When Au1 Cu2 I3 [No. 156] (+2.4% uniaxial strain parallel to [11-20]) is calculated with PBEsol, the unit cell dimension a is 4.277 Å, the unit cell dimension c is 21.43 Å, the mass density is 6.775 g/cc, the mean nearest-neighbour (NN) spacing is 2.612 Å, the d_min(I–first shell) is 2.580 Å and the distance from iodine to the furthest atom in its first coordination sphere is 2.800 Å.
When SrCaZr2O6 [Fm-3m] is calculated with HSE03, the calculated VBM–CBM gap is 4.64 eV.
Experimentally, BP (F-43m) has a volume of 11.77 Å³/atom (diffraction). When zinc-blende boron phosphide [No. 216] is calculated with PBE, the cell volume per atom is 11.7 Å^3/atom.
We ran PBE on Ba1 Bi2 Mg2 [No. 164] (+3% biaxial strain parallel to (0001)) and found that its lattice strain perpendicular to the (0001) planes is -1.940 %.
We ran optB88-vdW on IrCu3Al8 [C2] and found that its electronic DOS in a window of about ±0.4 eV centered on the Fermi energy is 0.351 states/eV per atom.
When Mo2 O11 Ta2 [No. 166] is calculated with LDA, the calculated VBM–CBM gap is 2.41 eV.
We ran rev-vdW-DF2 on Hf1 Pt1 Se4 [No. 12] (+1% biaxial strain parallel to (100)) and found that its cell volume per atom is 23.7 Å^3/atom.
We ran AM05 on LiFeP2O7 (lithium iron(III) pyrophosphate) [No. 4] (FM state) and found that its net magnetic moment μ is 0.45 μ_B/atom.
We ran HSEsol on Ag2PdO2 [Immm] (at 8 GPa) and found that its calculated smallest valence-to-conduction band gap at the same k-point is 2.262 eV.
We ran optB88-vdW on H4 O3 Sr1 [No. 26] (-0.8% biaxial strain parallel to (100)) and found that its cell volume per atom is 9.1 Å^3/atom.
We ran HSE06@PBE on Sr2NBr (strontium nitride bromide) [No. 166] (at the lattice parameters of Ba2NBr) and found that its calculated smallest valence-to-conduction band gap at the same k-point is 2.426 eV.
When RbAgCuBr4 [P4/nmm] is calculated with r2SCAN+D3(BJ), the calculated VBM–CBM gap is 0.00 eV.
We ran PBEsol on L10 titanium aluminide (P = 6 GPa) and found that its change in cell volume is -4.450 %.
When CsCl-type CsBr [Pm-3m] (at 1 GPa) is calculated with PET-OMAD-S (machine-learned potential), the cell volume per atom is 36.0 Å^3/atom.
We ran TPSS on C2 Ga1 In1 Mn6 [No. 123] (-3% biaxial strain parallel to (001)) and found that its net magnetic moment μ is 0.97 μ_B/atom.
We ran PBE on a free-standing 2D crystal of As (arsenic) and found that its calculated smallest valence-to-conduction band gap at the same k-point is 0.902 eV.
We ran PET-OMat-S (machine-learned potential) on Al3 Pd12 Zn1 [No. 123] and found that its softest optical mode frequency at q = 0 (negative if unstable) is 51.82 cm-1.
When Cr2 Cu1 Ga1 Se6 [No. 146] (-0.5% uniaxial strain parallel to [0001]) is calculated with HSEsol, the calculated VBM–CBM gap is 0.00 eV.
When FeSi-type PtAl is calculated with RPBE (remark: doubtful), the electronic DOS in a window of about ±0.2 eV centered on the Fermi energy is 0.177 states/eV per atom.
When In3 N4 Y1 [No. 65] is calculated with MACE-MPA-0 (machine-learned potential), the cell volume per atom is 13.5 Å^3/atom.
When Mo1 S4 Te4 W3 [No. 6] is calculated with r2SCAN+rVV10 (remark: doubtful: it includes the strain energy of another functional's geometry), the E_f is -0.42 eV per atom.
When tetragonal PbTiO3 [P4mm] is calculated with HSE06, the calculated VBM–CBM gap is 3.22 eV.
We ran PBE on Al2 Ga2 Ni7 [No. 187] and found that its cell volume per atom is 12.5 Å^3/atom.
We ran r²SCAN on TeSe3 [P4/mmm] (-0.8% uniaxial strain along [001]) and found that its softest optical mode frequency at q = 0 (negative if unstable) is 63.36 cm-1.
We ran LDA on V2SSe3 [P3m1] (+2% biaxial strain in the (0001) plane) and found that its calculated VBM–CBM gap is 0.00 eV.
When SiC (P63mc) is measured, the electronic permittivity is 6.51 (2H, in the basal plane) and the refractive index is 2.6686 (2H, at 500 nm). When SiC (α (4H or 6H)) is measured, the size of the birefringence is 0.043 (single crystal, at 589 nm). We ran PBE on 2H-silicon carbide [No. 186] and found that its softest optical mode frequency at q = 0 (negative if unstable) is 256.7 cm-1, its one-third of the trace of the high-frequency dielectric tensor is 7.077, its mean long-wavelength refractive index is 2.660 and its Δn (n_e − n_o) is 0.069.
When As1 Ga3 In2 P4 [No. 44] is calculated with PBE, the electron effective mass m* is 0.05 m_e.
We ran PBEsol on Ag2 Nb4 O11 [No. 12] and found that its mass density is 5.512 g/cc, its mean nearest-neighbour (NN) spacing is 1.892 Å, its unit cell dimension a is 15.74 Å, its lattice parameter b is 3.780 Å, its unit cell dimension c is 9.469 Å and its conventional unit cell angle β is 125.3 °.
In the lab, unstrained TiN (Fm-3m) shows a volume of 9.49 Å³/atom (diffraction). When TiN (titanium mononitride) [No. 194] (+1% uniaxial strain parallel to [11-20]) is calculated with CHGNet 0.3.0 (machine-learned potential), the cell volume per atom is 9.8 Å^3/atom.
When Zn2SSe [P3m1] (-3% biaxial strain in the (0001) plane) is calculated with PBE+D3, the calculated VBM–CBM gap is 1.34 eV.
We ran LDA on Co1 V2 [No. 225] and found that its electronic DOS in a window of about ±0.2 eV centered on the Fermi energy is 1.715 states/eV per atom and its mean Fermi velocity ⟨v_F⟩ is 2.352 10⁵ m/s.
We ran PBE on Ge5 Ni5 V2 [No. 63] and found that its E_f is -0.17 eV per atom.